First-principles data

Crystal  Space group  measured  Functional  Result
PrCoSi  P4/nmm  -  DFT (r2SCAN)  bulk modulus 60 GPa
hexagonal Y2O2S  -  band gap = 4.6 eV  hybrid DFT (HSE06)  theoretical band gap 4.16 eV
intermetallic Fe6RuPd  P4mm  -  DFT (r2SCAN)  density ρ 9.04 g/cm3; energy relative to competing phases 62 meV/atom; E_coh per atom 4.77 eV per atom; electronic density of states at the Fermi level N(EF) 0.77 per eV per atom
Cd(OH)F  R3m  -  the RPA on parting layers (on PBEsol's orbitals, with r2SCAN+rVV10's spacing and relaxation)  RPA interlayer binding energy 40.1 meV Å⁻²